According to DFT-PBEsol, the Fe-Co-Sn compound FeCoSn2 (P6/mmm, hexagonal) has a calculated bandgap energy of 0.00 eV.

At the HSE03 level, β-Li2SO4 (P21/c) (-2.25% uniaxial strain along [010]) shows a calculated bandgap energy of 7.89 eV.

At the SCAN level, VW3MoC4N (Cm) (+1.5% uniaxial strain along [100]) shows a calculated bandgap energy of 0.00 eV.

At the DFT-r2SCAN level, KBiZr2O6 (I-42m) shows a calculated bandgap energy of 2.81 eV.

According to HSEsol, molybdenum aluminum sulfide (Mo4AlS8) (F-43m, cubic) has a calculated bandgap energy of 0.00 eV.

According to DFT-PBEsol, cadmium lead oxide (CdPbO3) (R32, rhombohedral) has a calculated bandgap energy of 0.00 eV.

At the DFT (LDA) level, PbCdSSe (P4/mmm) shows a calculated bandgap energy of 0.00 eV.

In experiments on unstrained GeBi4Te7 (layered, alternating Bi2Te3 quintuple and GeBi2Te4 septuple layers, PbBi4Te7 type, P-3m1), the band gap is 0.17 eV (single crystal, 23 K, ARPES). According to HSE06@PBE, GeBi4Te7 (P-3m1, trigonal) (under biaxial strain of +3% in the (0001) plane, other dimensions fixed) has a calculated bandgap energy of 0.64 eV.